Within r2SCAN, cubic intermetallic Li2AuIn [F-43m, cubic] is found to have a volume per atom of 17.1 Å³ per atom. When it is measured, the volume is 16.90 Å³/atom (diffraction).
Within SevenNet-0 (machine-learned potential), zinc-blende AlP [F-43m] is found to have a volume per atom of 20.8 Å³ per atom.